| Formula | experiment | Theory | B0 [GPa] |
|---|---|---|---|
| hexagonal La₂O₃ | bulk modulus 113 GPa (powder, high-pressure equation of state) | PET-OMat-S+D3(BJ) (machine-learned potential) | 118 |